At the LDA level, BCT-ZnO shows a calculated lowest direct band-gap energy E_dir of 1.048 eV. As measured, ZnO (wurtzite, P63mc) has a band gap of 3.37 eV.

At the r2SCAN+D3(BJ) level, a two-dimensional structure of trigonal ordered HfS₀.₅Se₁.₅ (P3̄m1) (1 layer) shows a calculated lowest direct band-gap energy E_dir of 1.029 eV. When bulk HfS0.5Se1.5 (alloy, P-3m1) is measured, the band gap is 1.35 eV (300 K, optical absorption edge).

At the HSE06@PBE level, the (001) surface of orthorhombic CsAgCl₂ (5.8 Å film) shows a calculated lowest direct band-gap energy E_dir of 4.347 eV.

At the HSE06@PBE level, monoclinic SiO₂ (Cc) shows a calculated lowest direct band-gap energy E_dir of 7.355 eV. Measurements on SiO2 (P42/mnm) find an optical gap of 8.75 eV (single crystal, 290 K, optical absorption threshold).

According to PBE+D3, a sheet of SnGeSe4 (C2/m) (2 layers) has a calculated lowest direct band-gap energy E_dir of 0.376 eV.

According to PBE, the (110) surface of tetragonal ordered Ba₀.₅Sr₀.₅O (P4/mmm) (5.4 Å film) (remark: doubtful: the pseudopotential, basis or grid may have caused an error) has a calculated lowest direct band-gap energy E_dir of 1.903 eV.

At the LDA level, a sheet of As4P3Br3 (Cm) (2 layers) shows a calculated lowest direct band-gap energy E_dir of 0.577 eV.

At the LDA level, 4H-SiC (P63mc) shows a calculated lowest direct band-gap energy E_dir of 3.300 eV. Measurements on SiC (3C, F-43m) find a smallest direct gap of 6.0 eV (298 K).

At the HSE06+D3(BJ) level, a two-dimensional structure of rhombohedral Sb₂Te₃ (R3̄m) (1 layer) shows a calculated lowest direct band-gap energy E_dir of 1.119 eV.

At the rev-vdW-DF2 level, a two-dimensional structure of alpha-GeSe (4 layers) shows a calculated lowest direct band-gap energy E_dir of 0.877 eV. In experiments on GeSe (Pnma), the smallest direct gap is 1.52 eV (nanostructure, 4 layers, diffuse reflectance).

At the LDA level, the (100) surface of orthorhombic ordered Si₀.₅Ge₀.₅ (Iba2) (10.2 Å film, hydrogen-capped) shows a calculated lowest direct band-gap energy E_dir of 0.210 eV.

At the HSE06@PBE level, rhombohedral InSe (R3m) shows a calculated lowest direct band-gap energy E_dir of 0.887 eV. When it is measured, the smallest direct gap is 1.35 eV (rhombohedral).

According to PBE, the (0001) surface of rhombohedral ScInO₃ (R3̄) (4.8 Å film) has a calculated lowest direct band-gap energy E_dir of 2.096 eV.

According to PBEsol, the (100) surface of GeSiO4 (Cmmm) (6.1 Å film) has a calculated lowest direct band-gap energy E_dir of 3.275 eV.

According to HSE06@PBE, the (11-20) surface of Al2CO (P-6m2) (6.9 Å film) has a calculated lowest direct band-gap energy E_dir of 3.598 eV.

According to HSE06, the (001) surface of tetragonal NaBH₄ (P4₂/nmc) (11.6 Å film) has a calculated lowest direct band-gap energy E_dir of 6.919 eV.

At the HSE06@PBE level, the (112̄0) surface of trigonal In₂AlSb₃ (P3m1) (9.1 Å film) shows a calculated lowest direct band-gap energy E_dir of 1.576 eV.

According to PBEsol, the (010) surface of monoclinic LaLuY₂O₆ (Cm) (3.6 Å film) has a calculated lowest direct band-gap energy E_dir of 2.839 eV.

At the HSE06 level, a two-dimensional structure of rhombohedral GeSb₂Te₄ (R3m) (1 layer) shows a calculated lowest direct band-gap energy E_dir of 0.671 eV.

According to HSE06@PBE, the (001) surface of monoclinic Ge₂Si (C2/c) (6.5 Å film, hydrogen-capped) has a calculated lowest direct band-gap energy E_dir of 1.821 eV.

At the r2SCAN+D3(BJ) level, a two-dimensional structure of triclinic Hf₄TiSnS₁₂ (P1̄) (2 layers) shows a calculated lowest direct band-gap energy E_dir of 0.815 eV.

At the r2SCAN+rVV10 level, the (110) surface of rock-salt PbSe (Fm-3m) (8.6 Å film) shows a calculated lowest direct band-gap energy E_dir of 1.357 eV. In experiments on bulk PbSe (rocksalt, Fm-3m), the smallest direct gap is 0.29 eV (300 K, direct).

According to PBEsol, a two-dimensional structure of trigonal HfO₂ (P3̄m1) (2 layers) has a calculated lowest direct band-gap energy E_dir of 4.883 eV. When bulk HfO2 (phase not stated) is measured, the smallest direct gap is 5.9 eV.

According to PW91, the (100) surface of monoclinic ordered NaCl₀.₆I₀.₄ (C2/m) (6.1 Å film) has a calculated lowest direct band-gap energy E_dir of 3.314 eV.